hybrid DFT (HSE06) predicts that trigonal silver aluminum sulfide in P3m1, No. 156 has a calculated bandgap of 2.9 eV. In experiments on AgAlS2 (chalcopyrite, I-42d), the band gap is 3.13 eV.
hybrid DFT (HSE06) predicts that Cr3Si-type PtTi3 (shear strain of +1.5% between the [001] and [110] directions) has a calculated bandgap of 0.0 eV. When unstrained PtTi3 (Pm-3n) is measured, the band gap is 0 eV (a metal, no gap).
hybrid DFT (HSE06) gives monoclinic MoNa2O2Te2 in C2/c, No. 15 a calculated bandgap of 1.8 eV.
SCAN0 gives trigonal Al2GaIn3As6 in P3m1, No. 156 a calculated bandgap of 1.6 eV.
DD-r2SCANH gives AlGaSb2O8 in P2 (+0.5% biaxial strain in the (001) plane) a calculated bandgap of 4.9 eV.
rVV10 gives monoclinic ordered In2Se2.5S0.5 in Cm, No. 8 a calculated bandgap of 0.2 eV.
hybrid DFT (HSE06) gives tetragonal Ni2FeTa in I4/mmm, No. 139 a calculated bandgap of 0.0 eV.
B1WC gives In5As2P3 in R3m a calculated bandgap of 0.8 eV. Experiment gives In5As2P3 (alloy, F-43m) a band gap of 0.93 eV (film, 4 K, photoluminescence).
DFT (PBEsol) gives hexagonal gallium(III) sulfide ((11-20)-plane biaxial strain: +2%, cell clamped out of plane) a calculated bandgap of 1.6 eV. Measurements on unstrained Ga2S3 (Cc) find a band gap of 3.2 eV.
GW (G0W0@r2SCAN) predicts that Ruddlesden–Popper Ti2Sr3O7 in I4/mmm, No. 139 (shear strain of +1.5% between the [100] and [001] directions) has a calculated bandgap of 3.7 eV. As measured, unstrained Ti2Sr3O7 (I4/mmm) has a band gap of 3.44 eV (powder, 295 K, diffuse reflectance).
hybrid DFT (HSE06) gives BaAl2Si2O8 in P-3 a calculated bandgap of 6.7 eV.
PBE0 gives NaLiAu2F8 in C2/m a calculated bandgap of 5.3 eV.
HISS predicts that monoclinic SnCd2Cs2Te4 in C2/m, No. 12 has a calculated bandgap of 1.7 eV.
hybrid DFT (HSE06) gives hexagonal MnCd2O3 in P63mc, No. 186 (remark: not the ground state) a calculated bandgap of 0.0 eV.
r2SCAN-L predicts that orthorhombic Zn2SnMgO4 in Pmm2, No. 25 has a calculated bandgap of 1.5 eV.
hybrid DFT (HSE06) predicts that scheelite-type BaWO4 in I41/a has a calculated bandgap of 6.3 eV.